First-principles data

According to RPBE, a (0001) slab of W3Zn5Al10 (P321) (slab: large) has a H adsorption energy (RPBE) of -0.40 eV.
According to DFT-r2SCAN, a (2-10) slab of La2Tm3Ru2 (P-1) has a surface energy of 0.94 J/m².
According to DFT-HSE06, MgZn5O6 (C2) has a computed lowest direct bandgap of 2.80 eV and a density ρ of 5.20 g/cm³.
According to DFT-r2SCAN, Cs3TlGa4Te8 (P2) has a ΔH_f of -0.75 eV atom⁻¹.
At the G0W0 with spin-orbit coupling level, beta-Li3TaO4 (C2/c) shows a computed band gap of 7.15 eV. Measurements on it find a smallest direct gap of 4.85 eV (diffuse reflectance).
According to DFT-PBEsol, a (101) slab of SrLa2BeN3 (P4/mmm) has a surface energy of 0.96 J/m².
At the DFT-r2SCAN level, a (11-22) slab of TiS (P-6m2) shows a surface energy of 1.62 J/m².
At the DFT-HSE06 level, Bi2Ti4O11 (C2/c) shows a computed band gap of 3.58 eV. In experiments on Bi2Ti4O11 (C2/c), the optical gap is 3.24 eV (monoclinic, powder, UV-Vis diffuse reflectance).
At the DFT-PBEsol level, Y4Hf5N10 (R-3m) shows a shear modulus G of 104 GPa and an E of 265 GPa.
At the DFT-r2SCAN level, the point defect v(O)^{0} in BiNb2O6 (Pnma) (O-rich growth conditions) shows an energy of formation of 2.96 eV.
According to r²SCAN+rVV10, CaLu2ZrTe6 (C2/m) has a density ρ of 6.22 g/cm³, an energy above the lowest-energy combination of other phases of 24 meV per atom and an E_coh per atom of 4.69 eV atom⁻¹.
At the r²SCAN+rVV10 level, ordered Ba0.2Sr0.8O (P63/mmc) shows a magnetic moment per atom of 0.00 μ_B/atom.